DFT results

* Sc₂Mn₂Ga₂C (#12): r2SCAN mean atomic volume 14.4 A^3/atom
* SnSiGe₂C₄ (#24): HSE06 mean atomic volume 12.3 A^3/atom
* CsSr₂SbO₅ (#71): HSE06 mean atomic volume 16.5 A^3/atom
* Ba₃ZnN₂O (#123): r²SCAN+SOC mean atomic volume 22.1 A^3/atom
* Ba2CaLaTe4 (P2/m): PET-OMAD-S (machine-learned potential) mean atomic volume 36.4 A^3/atom
* rutile WO2 (P42/mnm): r2SCAN mean atomic volume 11.1 A^3/atom [experiment: WO2 (P21/c): volume 11.09 Å³/atom (diffraction)]
* LaPdAuGe2 (P4/nmm): r2SCAN mean atomic volume 20.2 A^3/atom
* HgZnSTe (#8): N12 mean atomic volume 26.7 A^3/atom
* OsOF₃ (#63): r²SCAN+D3(BJ) mean atomic volume 11.6 A^3/atom
* SbTeS (P-1): SOGGA mean atomic volume 27.0 A^3/atom
* MgPb₆S₇ (#12): MACE-MPA-0 (machine-learned potential) mean atomic volume 26.2 A^3/atom
* Hf₃ZrCo₄Zn₂ (#5): r2SCAN mean atomic volume 15.3 A^3/atom
* KClF₂ (#166): r²SCAN+D3(BJ)-ATM mean atomic volume 22.5 A^3/atom
* CuAgGa₄As₂Te₄ (#21): vdW-DF2 mean atomic volume 31.4 A^3/atom
* Zr₃C₂ (#71): r2SCAN mean atomic volume 15.7 A^3/atom
* SrPb₂Se₃ (#71): HSE06 mean atomic volume 29.9 A^3/atom
* CuPd5AuSn (Amm2): PBEsol mean atomic volume 15.1 A^3/atom
* Ba₂CaO₃ (#71): MACE-MPA-0 (machine-learned potential) mean atomic volume 19.2 A^3/atom
* TlBr (#194): HSE06 mean atomic volume 38.4 A^3/atom [experiment: TlBr (Pm-3m): volume 31.52 Å³/atom (diffraction)]
* Rh2CoCu2Al5 (Amm2): MACE-MPA-0 (machine-learned potential) mean atomic volume 13.0 A^3/atom
* Cs₂TiBr₅I (#107): PET-MAD-S 1.6 (machine-learned potential) mean atomic volume 36.4 A^3/atom
* PtAg₂Cu₃ (#47): SevenNet-0 (machine-learned potential) mean atomic volume 14.7 A^3/atom
* CaIn2Ir4Ge4 (I-42m): PBEsol mean atomic volume 18.8 A^3/atom
* InAl2Ga2Sb5 (Imm2): r2SCAN mean atomic volume 30.3 A^3/atom